When 3R-AlCuO2 is calculated with GW (G₀W₀@PBE), the calculated lowest direct bandgap is 3.545 eV.
When strontium calcium hafnium oxide (SrCaHf2O6) (#123) is calculated with r2SCAN, the volume is 13.8 Å^3/atom.
When InGaS2 (P-6m2) is calculated with PBE+D3(BJ), the volume is 23.7 Å^3/atom.
When Ba3F2O5Y2 (#139) is calculated with SevenNet-0 (machine-learned potential), the formation enthalpy is -3.30 eV/atom.
When barium titanium fluoride (BaTiF6) (#148) is calculated with PBE (remark: doubtful), the length of lattice vector c is 15.67 Å.
We ran rev-vdW-DF2 on MoVP2I2 (P-6m2) (remark: doubtful) and found that its magnetic moment is 0.36 μB per atom.
We ran r2SCAN on Si3C2Ge (Cmc21) and found that its density of states N(E) averaged over approximately EF ± 0.4 eV is 0.164 states/eV per atom.
We ran Stillinger-Weber (force field) on mercury zinc sulfide (HgZn2S3) (#156) (-1% biaxial strain in the (0001) plane) and found that its strain energy per atom is 1.647 meV/atom and its average of the two in-plane principal stresses (tension taken as positive) is -1.198 GPa.
When beta-FeB (Pnma) (-0.8% biaxial strain in the (001) plane) is calculated with LDA, the density of states N(E) averaged over approximately EF ± 0.2 eV is 0.816 states/eV per atom, the spin polarization near the Fermi level is -76.49 % and the maximum local spin moment is 1.112 μ_B. In experiments on unstrained FeB (Pnma), the ordered moment is 1.1 μB (for Fe, 4 K, magnetisation).
When GeSi2C2Sn (P3m1) is calculated with MS2 (remark: doubtful: it includes the strain energy of another functional's geometry), the formation enthalpy is 0.12 eV/atom.
When GaGe2Te5Y (#160) is calculated with rev-vdW-DF2, the density of states N(E) averaged over approximately EF ± 0.2 eV is 0.364 states/eV per atom.
When lead hafnium oxide (PbHfO3) (#221) (on the lattice of PbRuO3) is calculated with PBEsol, the mean NN distance is 2.127 Å and the mean Hf-site bond distance (CN = 6) is 1.965 Å.
When the Mn-Fe-Ni compound MnFe2Ni9 (#164) is calculated with PBE, the magnetic moment is 1.21 μB per atom.
When C3NZr4 (#166) (-2.25% biaxial strain in the (0001) plane, other dimensions held) is calculated with vdW-DF2, the density of states N(E) averaged over approximately EF ± 0.2 eV is 0.179 states/eV per atom, the strain energy per atom is 22.64 meV/atom and the average of the two in-plane principal stresses (tension taken as positive) is -12.36 GPa.
We ran MACE-MPA-0 (machine-learned potential) on indium selenide (InSe) (#62) and found that its structural energy difference relative to the Pnnm form is 66.25 meV/atom.
When the Ni-Ti-Al compound Ni4Ti3Al (#229) is calculated with MACE-MPA-0 (machine-learned potential) (remark: without LO-TO splitting), the highest Γ-point phonon frequency is 289 cm⁻¹.